Within HSE06@PBE, chalcopyrite NaPN2 (space group I-42d) is found to have a calculated band gap of 6.14 eV.

When CuAlSe2 (I-42d) is measured, the band gap is 2.6 eV. CuAlSe₂ (space group R3̄m, #166) was studied in PBEsol+D3, where its calculated band gap equals 1.07 eV.

antifluorite Rb₂S (space group Fm3̄m, #225) (biaxial ε_∥ = -0.8%, (001) plane) was studied in DFT-PBEsol, where its calculated band gap equals 2.03 eV.

LaYO₃ (space group P3m1, #156) was studied in DFT (LDA), where its calculated band gap equals 3.96 eV.

When AlF3 (R-3c) is measured, the band gap is 11.0 eV (approximate value). rhombohedral AlF₃ was studied in DFT-PBEsol, where its calculated band gap equals 7.79 eV.

TiSi₂C₃ (space group I4̄m2, #119) (biaxial ε_∥ = -1%, (001) plane) was studied in DFT-HSE06, where its calculated band gap equals 1.60 eV.

Within LDA+SOC, InBPSb (space group R3m, #160) (biaxial ε_∥ = +1.5%, (0001) plane) is found to have a calculated band gap of 0.33 eV.

Experiment gives AlP (F-43m) a band gap of 2.45 eV (300 K, indirect absorption edge). cubic AlP was studied in RPBE, where its calculated band gap equals 1.75 eV.